Calculated properties

1. ScMnAsO (P4/nmm), +1% biaxial strain in the (001) plane: CHGNet 0.3.0 (machine-learned potential) atomic volume 15.9 Å³ per atom
2. MgLaCu2Al (I-4m2, tetragonal): DFT (r2SCAN) atomic volume 19.8 Å³ per atom
3. Pt5Se6Te4 (P3m1, trigonal): HSE06+D3(BJ) atomic volume 20.5 Å³ per atom
4. La3Tl3Se2STe3 (Cm, monoclinic): sX-LDA atomic volume 33.0 Å³ per atom
5. NbPt2 (Immm, orthorhombic): hybrid DFT (HSE06) atomic volume 15.6 Å³ per atom [experimental value: volume 15.60 Å³/atom (diffraction)]
6. ScCoAgZn (Imm2, orthorhombic): DFT (PBEsol) atomic volume 14.9 Å³ per atom
7. delta-AuSn: hybrid DFT (HSE06) atomic volume 23.0 Å³ per atom [experimental value: volume 22.35 Å³/atom (diffraction)]
8. TiO2(B) (C2/m), +1% uniaxial strain along [001]: PET-OMAD-S (machine-learned potential) atomic volume 11.8 Å³ per atom [experimental value: unstrained TiO2 (P42/mnm): volume 10.38 Å³/atom (diffraction)]
9. Sc5Nb2O12 (C2/m): MACE-MPA-0 (machine-learned potential) atomic volume 12.0 Å³ per atom
10. PbLa2SnO6 (R3, rhombohedral): PBEsol+D3 atomic volume 16.1 Å³ per atom
11. VMoWS4 (Cm): hybrid DFT (HSE06) (remark: not the ground state) atomic volume 16.6 Å³ per atom
12. CuLu3Sb2Te2 (P-4m2, tetragonal): HISS atomic volume 36.3 Å³ per atom
13. VPd2 (Immm, orthorhombic): MEAM (force field) atomic volume 14.4 Å³ per atom [experimental value: volume 14.18 Å³/atom (diffraction)]
14. AlNbMo4 (P-3m1, trigonal): OFR2 atomic volume 15.7 Å³ per atom
15. MgHgSe2 (I-42d, tetragonal), uniaxial [001] strain of +1%: hybrid DFT (HSE06) atomic volume 27.9 Å³ per atom
16. In5NP2As2 (R3m, rhombohedral), ε_biax = -2.4% in the (0001) plane: hybrid DFT (HSE06) atomic volume 23.8 Å³ per atom